Simulation summary

IrCo2Pt (C2/m), biaxially strained by +1% in the (001) plane / PET-OMat-S (machine-learned potential) / V/N: 13.5 Å3/atom
VMo3N4 (P2/m) / r2SCAN meta-GGA / D_calc: 8.467 g/cm³ / average distance from each atom to its closest neighbor: 2.122 Å / lattice parameter along the a axis: 4.905 Å / cell length b: 2.830 Å / unit cell dimension c: 5.578 Å / interaxial angle β in the conventional cell: 90.02 deg
Al4GeO8 (C2/m) / DFT (PBEsol) / hole effective mass mh* harmonically averaged over directions: 4.629 m_0
Li2Zn (P6/mmm) / PET-OMat-S (machine-learned potential) / elastic stiffness constant C44: 12.00 GPa / Poisson's ratio from the Hill-averaged bulk and shear moduli: 0.246 / polycrystalline longitudinal sound velocity: 4.212 km s⁻¹ / transverse elastic wave velocity in the polycrystal: 2.445 km s⁻¹ / elastic Debye temperature θD: 325.7 K
ordered Ga0.75Al0.25As (Pm), +2% (001) biaxial strain, out-of-plane dimension fixed / DFT (PBE) / computed bandgap energy: 0.55 eV [experimental value: Ga0.75Al0.25As (alloy, F-43m): band gap 1.81 eV (film, 300 K, direct, reflectivity)]
orthorhombic Cu2GeSe3 (Imm2), -1.5% biaxial strain in the (001) plane / r2SCAN meta-GGA / N(E) within ~0.2 eV of EF: 0.115 states/eV per atom / elastic strain energy: 2.564 meV atom⁻¹ / mean in-plane stress (negative in compression): -1.217 GPa
rock-salt LaS (Fm-3m) / DFT (PBE) / N(E) within ~0.2 eV of EF: 0.555 states/eV per atom / mean Fermi speed: 7.118 10⁵ m/s
InGaSb2 (P3m1), +2% biaxial strain in the (0001) plane, other dimensions held / DFT (PBEsol) / average distance from each atom to its closest neighbor: 2.729 Å / shortest In–neighbor distance in the first coordination shell: 2.812 Å / longest center-to-vertex distance in the In coordination polyhedron: 2.846 Å
YTaO4 (P-4m2) / DFT (PBEsol) (remark: doubtful) / formation energy per atom: -3.14 eV per atom [experimental value: YTaO4 (M' monoclinic, P2/c): formation enthalpy -2067 kJ/mol (powder, 298 K, oxide melt solution calorimetry with literature oxide enthalpies)]
Bi2RuFeO6 (C2/m), at 4.5 GPa / r2SCAN+rVV10 / computed bandgap energy: 0.00 eV
V2O5 (I4/mmm) / DFT-LDA / N(E) within ~0.2 eV of EF: 0.320 states/eV per atom
BN, 2D sheet, biaxially strained in plane by +3% / non-SCC DFTB+LJ (tight binding) / elastic strain energy: 51.75 meV atom⁻¹ / mean in-plane stress (σxx + σyy)/2 (negative in compression): 9.137 N/m
WPb2 (P6222) / SevenNet-0 (machine-learned potential) (remark: doubtful: it relaxed to a cell whose proportions differ from the given one's by over 8%) / V/N: 24.5 Å3/atom
Nb4CN3 (Cmmm) / DFT (PBE) / formation energy per atom: -0.91 eV per atom
AuNi (P4/mmm) / DFT (PBE) / bulk modulus: 160 GPa
rock-salt GdS, biaxially strained by +1.5% in the (11-20) plane / DFT (PBEsol) / computed bandgap energy: 0.00 eV
Al3As2P (Cmc21) / MACE-MPA-0 (machine-learned potential) (remark: without LO-TO splitting) / highest phonon wavenumber at q = 0 (without LO–TO splitting): 384 cm⁻¹
Nb4Co7Cu (P2/m) / SevenNet-0 (machine-learned potential) / lowest optical phonon frequency at Γ (imaginary shown as negative): 46.83 cm⁻¹
ordered Ga0.875Al0.125P0.375As0.625 (Pm), biaxially strained by +1% in the (001) plane / DFT (PBEsol) / V/N: 22.0 Å3/atom
gamma′-Fe4C (Pm-3m), no spin / WC (remark: doubtful: it includes the strain energy of another functional's geometry) / E − EFM (reference started ferromagnetic): 268.3 meV per Fe atom
KScPb2O6 (Amm2) / r2SCAN meta-GGA / V/N: 15.3 Å3/atom
ordered Si0.5Sn0.5 (I212121) / PET-OMat-S (machine-learned potential) / elastic Debye temperature θD: 300.1 K
Ti2CuAl (P3m1) / SevenNet-0 (machine-learned potential) / modulus of rigidity (Hill average): 17.72 GPa / VRH-averaged elastic modulus E: 50.47 GPa / elastic stiffness constant C11: 122.9 GPa / elastic stiffness constant C12: 101.2 GPa / elastic stiffness constant C13: 99.32 GPa / elastic stiffness constant C33: 161.6 GPa
SnPbSi2Ge4 (I-4), -1% biaxial strain in the (001) plane / DFT (PBEsol) / computed bandgap energy: 0.00 eV